Cu2SiO4 (I-42d), +0.8% isotropic strain within the (001) plane; r²SCAN (remark: doubtful: two programs disagree under PBEsol); cell parameter along the c axis 6.258 Å
LiBeAs (P4/nmm), +1.5% isotropic strain within the (100) plane; GGA-PBEsol; cell parameter along the c axis 6.244 Å; volumetric mass density 3.454 g cm⁻³; mean nearest-neighbour distance 2.440 Å; shortest bond length from As to its first coordination sphere 2.317 Å; longest As–neighbour distance in the first coordination sphere 2.343 Å; perpendicular strain ε⊥ along the (100) normal -0.248 % [expt.: unstrained LiBeAs (P4/nmm): a = 3.749, c = 6.219 Å (X-ray diffraction); unstrained LiBeAs (ZrSiS type, P4/nmm): density = 3.41 g/cm³ (single crystal)]
MoSi2-type Cr2Al, uniaxial strain ε = -2% along [100]; r²SCAN; cell parameter along the c axis 8.694 Å; volumetric mass density 5.925 g cm⁻³; mean nearest-neighbour distance 2.433 Å; shortest bond length from Cr to its first coordination sphere 2.344 Å; longest Cr–neighbour distance in the first coordination sphere 2.344 Å; average transverse strain 0.543 % [expt.: unstrained Cr2Al (tetragonal, I4/mmm): a = 2.998, c = 8.63 Å; unstrained Cr2Al (I4/mmm): density = 5.633 g/cm³ (X-ray)]
Al5As3Sb2 (R3m); r²SCAN (remark: doubtful: two programs disagree under PBEsol); cell parameter along the c axis 51.01 Å
LiSi (lithium monosilicide) (P3m1); r²SCAN+D3(BJ) (remark: doubtful); cell parameter along the c axis 5.504 Å
LuAgSSe (R-3m), -3% isotropic strain within the (11-20) plane; r²SCAN; cell parameter along the c axis 32.35 Å; volumetric mass density 7.418 g cm⁻³; mean nearest-neighbour distance 2.654 Å; shortest bond length from Se to its first coordination sphere 2.699 Å; longest Se–neighbour distance in the first coordination sphere 3.110 Å; perpendicular strain ε⊥ along the (11-20) normal 4.272 %
wurtzite BeO (P63mc), -2% biaxial strain in the (10-10) plane; r²SCAN; cell parameter along the c axis 4.282 Å; volumetric mass density 3.127 g cm⁻³; mean nearest-neighbour distance 1.625 Å; shortest bond length from Be to its first coordination sphere 1.625 Å; longest Be–neighbour distance in the first coordination sphere 1.639 Å; perpendicular strain ε⊥ along the (10-10) normal 0.967 % [expt.: unstrained BeO (hexagonal, P63mc): a = 2.698, c = 4.38 Å; unstrained BeO (wurtzite, P63mc): density = 3.02 g/cm³ (ceramic, 298 K)]
Ir2CuZn (P4mm), uniaxial strain ε = -1.5% along [100]; r²SCAN; cell parameter along the c axis 7.354 Å; volumetric mass density 15.92 g cm⁻³; mean nearest-neighbour distance 2.622 Å; shortest bond length from Cu to its first coordination sphere 2.593 Å; longest Cu–neighbour distance in the first coordination sphere 2.718 Å; average transverse strain 0.595 %
chalcopyrite cadmium tin arsenide (I-42d), -0.5% isotropic strain within the (100) plane; r²SCAN; cell parameter along the c axis 11.97 Å; volumetric mass density 5.599 g cm⁻³; mean nearest-neighbour distance 2.630 Å; shortest bond length from As to its first coordination sphere 2.621 Å; longest As–neighbour distance in the first coordination sphere 2.654 Å; perpendicular strain ε⊥ along the (100) normal 0.561 % [expt.: unstrained CdSnAs2 (chalcopyrite, I-42d): a = 6.093, c = 11.936 Å (300 K), density = 5.72 g/cm³]
In2P2S2Te5Se (P1); r²SCAN (remark: doubtful: two programs disagree under PBEsol); cell parameter along the c axis 8.766 Å
Ca3Fe2O5 (Immm); r²SCAN (remark: doubtful: two programs disagree under PBEsol); cell parameter along the c axis 19.91 Å
Ga2AlSb3 (I-4m2), uniaxial strain ε = +2.4% along [100]; r²SCAN; cell parameter along the c axis 18.22 Å; volumetric mass density 4.995 g cm⁻³; mean nearest-neighbour distance 2.665 Å; shortest bond length from Sb to its first coordination sphere 2.660 Å; longest Sb–neighbour distance in the first coordination sphere 2.691 Å; average transverse strain -0.562 %
Sc2NbZn (P4/mmm), -2.4% isotropic strain within the (100) plane; r²SCAN; cell parameter along the c axis 7.793 Å; volumetric mass density 5.439 g cm⁻³; mean nearest-neighbour distance 2.899 Å; shortest bond length from Sc to its first coordination sphere 2.854 Å; longest Sc–neighbour distance in the first coordination sphere 3.187 Å; perpendicular strain ε⊥ along the (100) normal 1.918 %
CaBi2SnO6 (R3), uniaxial strain ε = +0.5% along [11-20]; r²SCAN; cell parameter along the c axis 14.80 Å; volumetric mass density 7.532 g cm⁻³; mean nearest-neighbour distance 2.136 Å; shortest bond length from Bi to its first coordination sphere 2.228 Å; longest Bi–neighbour distance in the first coordination sphere 2.643 Å; average transverse strain -0.227 %
PtS (P42/mmc), -1.5% biaxial strain in the (100) plane; r²SCAN; cell parameter along the c axis 6.019 Å; volumetric mass density 10.27 g cm⁻³; mean nearest-neighbour distance 2.302 Å; shortest bond length from Pt to its first coordination sphere 2.298 Å; longest Pt–neighbour distance in the first coordination sphere 2.313 Å; perpendicular strain ε⊥ along the (100) normal 1.340 % [expt.: unstrained PtS (P42/mmc): density = 10.04 g/cm³ (300 K); unstrained PtS (cooperite, P42/mmc): a = 3.47, c = 6.12 Å]
PtNi (R-3m), -0.5% isotropic strain within the (11-20) plane; r²SCAN; cell parameter along the c axis 12.65 Å; volumetric mass density 15.85 g cm⁻³; mean nearest-neighbour distance 2.618 Å; shortest bond length from Ni to its first coordination sphere 2.618 Å; longest Ni–neighbour distance in the first coordination sphere 2.711 Å; perpendicular strain ε⊥ along the (11-20) normal 0.399 %